How well do first-principles methods describe B2 RhAl (Pm-3m)?

Melting point: calculated: DFT-r2SCAN 2667 K; DFT-PBEsol 2638 K | measured: 2333 K (phase-diagram study by thermal analysis)
Density: calculated: DFT-PBEsol 8.214 g/cm³; DFT-r2SCAN 8.17 g/cm³; DFT-PBE 7.978 g/cm³; DFT (LDA) 8.373 g/cm³ | measured: 8.1 g/cm³ (X-ray)
Formation energy: calculated: DFT-PBE -1.077 eV/atom; PET-MAD-S 1.6 (machine-learned potential) -1.169 eV/atom; AM05 -1.085 eV/atom; BEEF-vdW -1.084 eV/atom; DFT-PBEsol -1.092 eV/atom; PET-MAD (a learned potential that was trained on r2SCAN), at its own relaxed structure and not DFT's -1.168 eV/atom; revPBE -1.072 eV/atom; BEEF-vdW, with its ensemble's spread -1.084 eV/atom; revPBE+D3 -1.148 eV/atom; PET-OMat (a learned potential that was trained on PBE), at its own relaxed structure and not DFT's -1.085 eV/atom; vdW-DF3-opt2 -1.077 eV/atom; SCAN -1.321 eV/atom; PBE0 -1.412 eV/atom; DFT-HSE06 -1.359 eV/atom | measured: -212.7 kJ/mol, or -1.102 eV/atom (formation enthalpy, powder, direct synthesis calorimetry)